{"compound": "NaBiS2", "space_group": "No. 166", "measured": "NaBiS2 (alloy, Fm-3m): band gap = 1.4 eV (nanostructure, optical absorption)", "method": "HISS", "calculated smallest direct gap [eV]": 2.682}
{"compound": "Sc6YN7", "space_group": "I4/mmm", "method": "HSE", "calculated smallest direct gap [eV]": 0.942}
{"compound": "MgTlBiCl6", "space_group": "P312", "method": "DFT-LDA", "calculated smallest direct gap [eV]": 3.428}
{"compound": "Ge-III", "system": "-1.5% equibiaxial strain in (001)", "method": "GGA-PBEsol", "calculated smallest direct gap [eV]": 0.480}
{"compound": "ZnIn2TiO6", "space_group": "R3", "system": "-4.5% uniaxial strain along [0001]", "method": "r2SCANh", "calculated smallest direct gap [eV]": 3.975}
{"compound": "2H-MoTe2", "space_group": "P63/mmc", "measured": "smallest direct gap = 1.06 eV (spectroscopic ellipsometry)", "method": "HSEsol", "calculated smallest direct gap [eV]": 1.406}
{"compound": "CdAlAsSe", "space_group": "No. 160", "method": "GW (G0W0@HSE06)", "calculated smallest direct gap [eV]": 2.354}
{"compound": "rhombohedral MoS2", "system": "-1.6% equibiaxial strain in (0001)", "method": "rev-vdW-DF2", "calculated smallest direct gap [eV]": 1.911}